Calculated properties

DFT-PBE predicts that NaFeF3 (Cmcm) (spins alternating (110) planes) has a largest spin moment on one atom of 3.400 μB and an energy relative to the ferromagnetic start of 20.04 meV per Fe atom. Measurements on NaFeF3 (Pnma) find an ordered moment of 4.25 μB (for Fe, at 2 K, by neutron diffraction, on a powder).